DFT results

Compound & Space group & Case & Theory & Remark & Result & expt. \\
\hline
L10 PtCo & - & - & HSE06 & doubtful: the cell isn't fully relaxed & density of states N(E) averaged over approximately E$_F$ ± 0.4 eV 0.561 states/eV per atom; spin polarization ratio near the Fermi energy -66.32 %; largest local magnetic moment (spin contribution) 2.372 μB & ordered moment 1.7 μB (for Co, on a powder) \\
Mg$_2$NaRbAs$_2$ & P4mm, no. 99 & - & r²SCAN+D4 & doubtful & hole effective mass m$_h$* harmonically averaged over directions 0.655 m_0 & - \\
Zn$_4$NiY & P-6m2, no. 187 & - & LDA & - & density of states N(E) averaged over approximately E$_F$ ± 0.2 eV 0.533 states/eV per atom & - \\
GeSi$_3$ & R-3, no. 148 & under biaxial strain of +0.5% in the (0001) plane & GFN1-xTB (tight binding) & - & atomic volume 20.9 A^3/atom & - \\
Ga$_2$YSi$_2$ & P-3m1, no. 164 & - & HSE06 & - & heat of formation -0.34 eV/atom & - \\
BaAuNaTeSe & P2, no. 3 & -0.8% [010] uniaxial strain & PBEsol & - & static dielectric constant ε$_0$ 12.3 & - \\
Al$_2$Sc$_2$InN$_5$ & Imm2, no. 44 & - & PBEsol & - & orientationally averaged electronic relative permittivity ε$_r$,∞ 6.175; long-wavelength refractive index n$_∞$ averaged over polarisation directions 2.485 & - \\
Mg$_2$SiGeBi$_4$ & I-4, no. 82 & - & HSE06 & - & heat of formation 0.07 eV/atom & - \\
Hf$_2$TaZr & Fm-3m, no. 225 & - & LDA & - & heat of formation 0.14 eV/atom & - \\
TiCsO$_6$I & P312, no. 149 & - & PBEsol & - & minimum optical phonon frequency ω$_{min}$ at the Γ point (imaginary modes negative) 54.82 cm-1; orientationally averaged electronic relative permittivity ε$_r$,∞ 3.641; long-wavelength refractive index n$_∞$ averaged over polarisation directions 1.908; birefringence (n$_e$ − n$_o$) -0.393 & - \\
MnP-type NiSi & Pnma & +4.5% biaxial strain in the (001) plane & r2SCAN & - & electron-phonon coupling strength λ 0.245; electron mean free path at room temperature 13.16 nm & - \\
ThLiNTe & R-3m, no. 166 & - & r²SCAN+D4 & without LO-TO splitting & ω$_{max}$(Γ) 574 cm-1 & - \\
TiV2Mo & Fm-3m & - & HSE06 & - & theoretical VBM–CBM gap 0.00 eV & - \\
AlIn$_2$N$_3$ & P3m1, no. 156 & -1.5% [0001] uniaxial strain & PBEsol on HSE06 bands with spin–orbit coupling & - & orientation-averaged electron mobility at room temperature 1729 cm²/Vs; longitudinal electron mobility (parallel to stress, 300 K) 1748 cm²/Vs; electron mobility μ$_e$ at room temperature averaged over directions normal to the stress axis 1720 cm²/Vs; isotropically averaged hole mobility (T = 300 K) 60.62 cm²/Vs; hole mobility along the stress direction at room temperature 17.80 cm²/Vs; μ$_p$ (⊥ stress, avg., 300 K) 82.03 cm²/Vs & - \\
Al4SbAsBi2 & I-4 & - & MACE-MPA-0 (machine-learned potential) & - & minimum optical phonon frequency ω$_{min}$ at the Γ point (imaginary modes negative) 60.80 cm-1 & - \\
Mg3ZnO4 & Cmmm & +1.2% biaxial strain in the (001) plane & SCAN0 & - & theoretical smallest direct gap 6.411 eV & - \\
In$_4$Mo & Im-3m, no. 229 & - & HISS & - & Voigt-Reuss-Hill Poisson ratio ν$_{VRH}$ 0.215; polycrystalline longitudinal elastic wave velocity v$_l$ 4.729 km/s; shear sound speed (polycrystalline) 2.850 km/s; Θ$_D$ (elastic) 319.8 K & - \\
SnInAg & R-3m, no. 166 & same cell size and shape as AgAuSn & PBEsol & - & ρλ figure of merit for c-axis transport 9.824 10⁻¹⁶ Ω m² & - \\
VNIBr$_3$ & P-1, no. 2 & same cell size and shape as VNICl$_3$ & HSE06+D3(BJ) & - & theoretical VBM–CBM gap 2.06 eV & - \\
PdNb & P4/mmm, no. 123 & - & TPSS & - & heat of formation -0.31 eV/atom & - \\
VSnHf$_2$Se$_8$ & P3m1, no. 156 & - & LDA & doubtful: it includes the strain energy of another functional's geometry & heat of formation -0.89 eV/atom & - \\
ZnRhIrTa & I-4m2, no. 119 & - & HSE06 & - & atomic volume 14.6 A^3/atom & - \\
NaKPH & P3m1, no. 156 & - & HSE06 & - & effective mass of electrons 0.29 m_0 & - \\
K$_5$BrI$_4$ & I4/mmm, no. 139 & - & r2SCAN & - & ρ 3.022 g/cm³; mean nearest-neighbor separation 3.445 angstrom; a-axis lattice constant 4.960 angstrom; c 34.97 angstrom; avg. NN distance at the K site (6 neighbors) 3.505 angstrom & - \\
Mo$_2$Nb$_2$CN$_2$ & Imm2, no. 44 & - & SG4 & - & density of states N(E) averaged over approximately E$_F$ ± 0.2 eV 0.423 states/eV per atom & - \\
GaBi3SeTe5 & Pm & - & LDA & doubtful: it includes the strain energy of another functional's geometry & heat of formation -0.20 eV/atom & - \\
AgLaSb$_2$ & P4/nmm, no. 129 & - & HSE06 & - & minimum optical phonon frequency ω$_{min}$ at the Γ point (imaginary modes negative) -31.68 cm-1 & - \\
Rb$_2$AsF$_5$ & I4mm, no. 107 & - & PET-MAD-S 1.6 (machine-learned potential) & - & atomic volume 19.1 A^3/atom & - \\
SnCu$_2$Br$_6$ & R-3, no. 148 & - & rVV10 & - & atomic volume 27.8 A^3/atom & - \\
LaFI2 & P63/mmc & - & HSE06+D3 & - & atomic volume 31.9 A^3/atom & - \\
NiPt$_2$Co & P4/mmm, no. 123 & - & HSE06 & - & theoretical VBM–CBM gap 0.00 eV & - \\
VRh & P2/m & - & r2SCAN & - & atomic volume 13.4 A^3/atom & VRh (P4/mmm): volume 13.58 Å³/atom (diffraction) \\